Computed values

Q: What does rSCAN give for NbGe2Sb in P3m1 (on the lattice of VGe2Sb)?
A: The density of states N(E) averaged over approximately E_F ± 0.4 eV is 0.510 states/eV per atom.

Task: estimate the DFT-r2SCAN result for Pb2SnTiO6 in I4mm.
Answer: formation energy -2.08 eV atom⁻¹

Q: What does DFT-PBEsol give for ordered Si0.5Ge0.5 in P3m1 (uniaxial [0001] strain of +1%)?
A: The frequency of the lowest Γ-point optical mode (negative values denote imaginary frequencies) is 63.31 cm⁻¹.

Task: estimate the DFT-PBE result for TiTaSi2 in R-3m (-1% equibiaxial strain in (0001)).
Answer: average volume per atom 16.7 Å^3/atom

Task: estimate the PBE+U result for EuMn2CoGa2 in P6/mmm.
Answer: length of lattice vector a 9.339 angstrom and lattice parameter c 4.079 angstrom

Q: What does SevenNet-0 (machine-learned potential) give for AuBe5-type HfNi5 (uniaxial [110] strain of +1.5%)?
A: The average volume per atom is 12.4 Å^3/atom.

Task: estimate the DFT-PBE result for Sn3SSe5 in P3m1.
Answer: calculated electronic band gap 0.51 eV
When Sn3SSe5 (alloy, P-3m1) is measured, the optical gap is 1.41 eV (300 K, piezoreflectance).

Task: estimate the PBE+D3(BJ) result for ordered NbS1.5Se0.5 in P-6m2 (15% unlike-species pairs, P3m1 ordering).
Answer: average volume per atom 19.3 Å^3/atom

Q: What does DFT-PBE give for HfSnS4 in Pmmn?
A: The calculated electronic band gap is 0.78 eV.

Q: What does GW (G0W0 from PBE) give for γ-CuBr in F-43m?
A: The calculated direct band gap is 1.279 eV.
Experiment gives CuBr (F-43m) a band gap of 3.1 eV (zincblende, low-temperature data where available).

Task: estimate the optB88-vdW result for BaCd2S3 in Cmmm.
Answer: density of states N(E) averaged over approximately E_F ± 0.2 eV 0.091 states/eV per atom

Task: estimate the DFT (LDA) result for ordered Sn0.75Ge0.25Se in Cm (remark: doubtful: it includes the strain energy of another functional's geometry).
Answer: formation energy -0.19 eV atom⁻¹

Q: What does r²SCAN+rVV10 give for GeTe in P63mc?
A: The formation energy is 0.15 eV atom⁻¹.
In experiments on GeTe (R3m), the formation enthalpy is -49.6 kJ/mol (at 298 K).

Q: What does HSE06@PBE give for SrAlGeH in P3m1?
A: The calculated electronic band gap is 1.07 eV.

Task: estimate the mBJ result for YGaO3 in C2/m.
Answer: directional harmonic mean hole mass ⟨1/m_h*⟩⁻¹ 2.977 m_0

Task: estimate the MACE-MPA-0 (machine-learned potential) result for ordered Ga0.25In0.25Al0.5N in P2/m.
Answer: frequency of the lowest Γ-point optical mode (negative values denote imaginary frequencies) 96.70 cm⁻¹